formula & space group & case & method & remark & result & experiment \\
\hline
Sr₃P₂ (10-10) & No. 164 & thickness t = 4.4 Å & PBEsol & - & electron work function 2.73 eV & - \\
NiIn₂ (010) & No. 70 & thickness t = 7.0 Å & PBEsol & - & surface energy γ 0.95 J/m² & - \\
ordered Sn₀.₈Ge₀.₂Te (100) & No. 79 & thickness t = 4.9 Å & PBEsol & - & surface energy γ 0.35 J/m² & - \\
YFe₄Sn₆ (001) & No. 121 & thickness t = 4.7 Å & HSE06 & doubtful: it includes the strain energy of another functional's geometry & surface energy γ 0.66 J/m² & - \\
Y₄Zn₃Ga & No. 166 & V(Y)⁰ defect (next to 3 Ga and 5 Zn), relative to the pure elements, supercell of 32 atoms & r2SCAN & - & energy of formation 2.33 eV & - \\
Ag₃TaSSe₃ & No. 160 & - & r2SCAN & - & bulk elastic modulus 22 GPa & - \\
Sr₂FeCoN₄ & No. 36 & - & LDA & - & near-Fermi-level density of states (DOS, window half-width ≈ 0.4 eV) 0.592 states/eV per atom & - \\
Ag₅Cu₃ & No. 107 & - & MACE-MPA-0 (machine-learned potential) & - & G_Hill 29.65 GPa; VRH Young's modulus 80.53 GPa; C11 118.8 GPa; C12 77.12 GPa; C13 86.78 GPa; C33 110.4 GPa & - \\
Ti₃Si₄C₇ & No. 160 & Al(Si) defect (site 4 of 4), Al doping level: 25% & r2SCAN & doubtful & total spin moment per cell 0.094 μB; max. atomic spin moment m_s 0.055 μB & - \\
Sc₄Pt₃Ga & No. 166 & V(Pt)⁰ defect (8-fold site), 32-site supercell & MGGAC & - & near-Fermi-level density of states (DOS, window half-width ≈ 0.4 eV) 0.558 states/eV per atom & - \\
ZrMnGe & Pnma & (010) surface, 3.7 Å film & PBEsol & - & surface energy γ 2.21 J/m² & - \\
Rb2SiH5F & I4mm & (100) surface, 8.6 Å film & r2SCAN & - & CBM depth below vacuum 1.35 eV & - \\
Sb3AsS6 & Pmc21 & - & r2SCAN+D3(BJ) & - & average volume per atom 23.9 A^3/atom & - \\
ordered Ge₀.₆₂₅Si₀.₃₇₅ & No. 115 & In(Ge) defect (site 3 of 3), 1 out of 20 & LDA & doubtful: it includes the strain energy of another functional's geometry & substitution energy 0.74 eV & - \\
ZnTe & P6422 & Ir substituting for Zn, 1 in 12 & HSE06 & - & calculated maximum bandgap in the neighbourhood of the Fermi energy 0.662 eV; calculated highest occupied to lowest unoccupied eigenvalue gap 0.000 eV & undoped ZnTe (F-43m): band gap = 2.26 eV \\
GdAuSn & No. 186 & - & PBEsol & - & near-Fermi-level density of states (DOS, window half-width ≈ 0.2 eV) 0.506 states/eV per atom; spin polarization near the Fermi level -59.58 %; max. atomic spin moment m_s 6.979 μB & - \\
Ca₂Ni₂GaC & No. 71 & - & r2SCAN & - & near-Fermi-level density of states (DOS, window half-width ≈ 0.2 eV) 0.411 states/eV per atom & - \\
Cs₂MgFeC₆N₆ & No. 225 & Ga(C) defect, 1 out of 12 & MS-B86bl & - & total spin moment per cell 1 μB; max. atomic spin moment m_s 0.544 μB & - \\
ordered YGa₀.₇₅Al₀.₂₅ & No. 25 & V(Ga)⁰ defect (site 3 of 3), 32-site supercell & r2SCAN & - & maximum atomic displacement in the host lattice 0.054 Å & - \\
AuTlSb & No. 33 & Ag(Tl) defect (site 2 of 2), 1 out of 8 & r2SCAN+SOC & - & near-Fermi-level density of states (DOS, window half-width ≈ 0.4 eV) 0.311 states/eV per atom & - \\
3R graphite (C) & - & Cl(C) defect, 1 out of 64 & rVV10 & doubtful: the cell's symmetry or starting geometry may have kept it from a lower structure & calculated maximum bandgap in the neighbourhood of the Fermi energy 0.263 eV; calculated highest occupied to lowest unoccupied eigenvalue gap 0.000 eV & undoped C (phase not stated): band gap = 5.47 eV (300 K) \\
Ca₂Zn₂SiGe & No. 187 & V(Ca)⁰ defect, relative to the pure elements, supercell of 24 atoms & r2SCAN & - & energy of formation 3.58 eV & - \\
PtPd₃Te₈ & No. 164 & S(Te) defect (site 4 of 4), S doping level: 12.5% & LDA & - & near-Fermi-level density of states (DOS, window half-width ≈ 0.4 eV) 0.448 states/eV per atom & - \\
Ba₄AgIn & No. 123 & - & PBEsol & - & average volume per atom 42.6 A^3/atom & - \\